Calculations on jacutingaite (Pt₂HgSe₃) with r²SCAN yield a density of states within about 0.4 eV of the Fermi energy of 0.170 states/eV per atom.
With GGA-PBEsol, we obtain for rock-salt LaAs (space group Fm3̄m) (-2% biaxial strain parallel to (001)) an atomic volume of 28 Å³ per atom. Measurements on unstrained LaAs (Fm-3m) find a volume of 29.09 Å³/atom (diffraction).
With GGA-PBE, we obtain for tetragonal CuMnAs (+1.5% biaxial strain parallel to (001)) a strain along the (001) plane normal of -1.047 %.
Calculations on orthorhombic SrBiO₂Cl (space group Cmcm) with GGA-PBEsol yield a compression modulus of 45 GPa.